Simulation summary

According to HSE06+D3(BJ), BiSbAs2 in R3m, No. 160 has a bulk modulus B_0 of 40 GPa.
At the r²SCAN+D3(BJ) level, Ba2SrCaTa2O9 in P-3m1 shows a ⟨ε_∞⟩ of 4.151, a directionally averaged long-wavelength refractive index of 2.037 and an optical anisotropy Δn (n_e − n_o) of -0.027.
At the HSE12s level, Al2InAu3 in P4/mmm, No. 123 shows a calculated electronic band gap of 0.00 eV.
According to MS-PBEl, Heusler InCu2Sc in Fm-3m, No. 225 has a calculated electronic band gap of 0.00 eV.
At the GGA-PBEsol level, GaTa3C2 in P63/mmc, No. 194 shows a bulk modulus B_0 of 244 GPa.
At the r²SCAN level, Mg6SSe5 in C2/m shows a lattice parameter a of 6.649 Å, a lattice constant b of 11.52 Å, a lattice parameter c of 6.647 Å, a crystallographic density D_x of 3.963 g/cm3, an average nearest-neighbor distance of 2.679 Å and a ∠(a, c) of the conventional cell of 109.5 °.
According to GW (G0W0@PBEsol), InSc2YN4 in I4/mmm, No. 139 (uniaxially strained by +1% along [110]) has a calculated electronic band gap of 1.66 eV.
At the EAM (force field) level, CuNi3Co2 in P4/mmm, No. 123 shows a cell volume per atom of 11.1 Å³ per atom.
At the HSE06+D3(BJ) level, Sn3S5Se in P31m, No. 157 ((0001) in-plane biaxial strain of +0.75%) shows a lowest optical phonon frequency at Γ (imaginary shown as negative) of 68.40 cm⁻¹.
Experiment gives K3OI (Pm-3m) a volume of 29.49 Å³/atom (diffraction). At the r²SCAN level, cubic antiperovskite K3OI shows a cell volume per atom of 29.7 Å³ per atom.
At the HSE level, Sc3Y2GaN6 in P3m1 shows a calculated direct gap E_g,dir of 2.399 eV.
According to LC-ωPBE, Bi2Ag2RbK3 in Pm, No. 6 has a cell volume per atom of 36.3 Å³ per atom.
Measurements on BiSbSe2Te (tetradymite solid solution, R-3m) find a band gap of 0.3 eV (77 K, scanning tunneling spectroscopy). According to vdW-DF-cx, BiSbSe2Te in P21/m, No. 11 has a calculated direct gap E_g,dir of 0.325 eV.
According to r²SCAN, SrGeSb2O8 in C2/m, No. 12 has an electron effective mass m* of 0.39 m_e.
According to EAM (force field), Al3Ag in Pmmm, No. 47 (constrained to the NiAl3 lattice) (remark: doubtful: it relaxed to a cell whose proportions differ from the given one's by over 8%; without LO-TO splitting) has a top zone-centre optical mode of 320 cm⁻¹.
According to optB86b-vdW, AuGeP in P3m1 has an electronic DOS in a window of about ±0.2 eV centered on the Fermi energy of 0.410 states/eV per atom and an average v_F of 9.740 10⁵ m/s.